Within DFT (PBEsol), Al3Ni2 (R-3m) (+2% biaxial strain in the (11-20) plane) is found to have a unit-cell parameter c of 31.32 Å, a mass per unit volume of 4.828 g/cc, a ⟨d$_{NN}$⟩ of 2.480 Å, a minimum first-shell coordination distance d$_{min}$ of Al of 2.426 Å, a first-shell Al bond distance (max.) of 2.924 Å and a lattice strain perpendicular to the (11$\bar{2}$0) planes of -1.731 %. Experimentally, unstrained Al3Ni2 (hexagonal, P-3m1) has a density of 4.76 g/cm³. TlInAsBr (Fmmm) ((100)-plane biaxial strain: -2%) was studied in DFT (PBEsol), where its atomic volume equals 27.0 Å³ per atom. YFe$_5$ (P6/mmm) ((0001)-plane biaxial strain: -3%) was studied in SevenNet-0 (machine-learned potential), where its atomic volume equals 13.8 Å³ per atom. When unstrained YFe5 (P6/mmm) is measured, the volume is 13.90 Å³/atom (diffraction). Within DFT (LDA), ordered ScGa$_{0.5}$Al$_{0.5}$O$_3$ (R3) (remark: doubtful: it includes the strain energy of another functional's geometry) is found to have a formation energy from the elements of -3.30 eV per atom. SrBaZr2O6 (Fm-3m) was studied in MACE-MPA-0 (machine-learned potential), where its atomic volume equals 15.1 Å³ per atom. Fe$_2$Mn (I4/mmm) (-4.5% uniaxial deformation along [110]) was studied in DFT (PBEsol) (remark: doubtful), where its electronic density of states near the Fermi level (within about 0.2 eV) equals 1.073 states/eV per atom, its mean Fermi speed equals 3.229 10⁵ m/s, its spin polarisation near the Fermi level equals -8.43 %, its largest atomic spin magnetic moment equals 1.596 μB, its strain energy per atom equals 10.31 meV per atom and its longitudinal stress in uniaxial tension (+) or compression (−) equals -6.605 GPa. Within DFT (LDA), ZrTi$_4$Nb$_3$N$_8$ (R3m) is found to have a length of lattice vector a of 3.024 Å, a unit-cell parameter c of 59.74 Å, a mass per unit volume of 7.091 g/cc, a ⟨d$_{NN}$⟩ of 2.123 Å, a minimum first-shell coordination distance d$_{min}$ of N of 2.083 Å and a first-shell N bond distance (max.) of 2.225 Å. Within vdW-DF-C09, ordered Sn$_{0.25}$Ge$_{0.75}$ (R3m) is found to have an electronic density of states near the Fermi level (within about 0.2 eV) of 0.055 states/eV per atom. ordered In$_{0.5}$Ga$_{0.25}$Al$_{0.25}$As (I$\bar{4}$) was studied in PBE+D3 (remark: doubtful: it includes the strain energy of another functional's geometry), where its formation energy from the elements equals -0.35 eV per atom. Within DFT (PBEsol), Mg$_2$AsCl (R3m) ((0001)-plane biaxial strain: +3%) is found to have a length of lattice vector a of 4.497 Å, a unit-cell parameter c of 17.93 Å, a mass per unit volume of 2.523 g/cc, a ⟨d$_{NN}$⟩ of 2.559 Å, a minimum first-shell coordination distance d$_{min}$ of Cl of 2.658 Å and a first-shell Cl bond distance (max.) of 2.679 Å. Nb$_3$Ni$_3$SnGeSi$_2$ (Pm) was studied in DFT (r2SCAN), where its electronic density of states near the Fermi level (within about 0.2 eV) equals 0.532 states/eV per atom. Ta$_2$HfC$_3$ (Immm) was studied in DFT (r2SCAN), where its electronic density of states near the Fermi level (within about 0.2 eV) equals 0.262 states/eV per atom.